With DFT (PBEsol), we obtain for tetragonal Hf2Pd [#139] (-0.5% biaxial strain in the (001) plane) a D(E) averaged from about 0.2 eV below to about 0.2 eV above EF of 0.610 states/eV per atom, an average electron speed at the Fermi level of 4.719 10⁵ m/s, a Drude plasma energy ħω_p averaged over directions of 4.718 eV, a ħω_p,ab of 4.765 eV, a c-axis Drude plasma frequency of 4.625 eV and a ⟨ρλ⟩ (orientational average) of 12.11 10⁻¹⁶ Ω m². With DFT (PBEsol), we obtain for rock-salt TiC [Fm-3m] a D(E) averaged from about 0.2 eV below to about 0.2 eV above EF of 0.149 states/eV per atom, a Drude plasma energy ħω_p averaged over directions of 3.601 eV and a ⟨ρλ⟩ (orientational average) of 23.47 10⁻¹⁶ Ω m². Experimentally, RuAl (Pm-3m) has a volume of 13.39 Å³/atom (diffraction). Calculations on B2 RuAl with DFT (PBE) yield a cell volume per atom of 13.6 A^3/atom. Calculations on hcp Li [P63/mmc] (+3% uniaxial strain along [0001], other dimensions held) with DFT (r2SCAN) (remark: doubtful: the k-mesh, or the interpolation on it, may be too coarse) yield a total energy per atom referenced to zero strain of 1.650 meV/atom and a uniaxial tensile stress (negative in compression) of 0.973 GPa.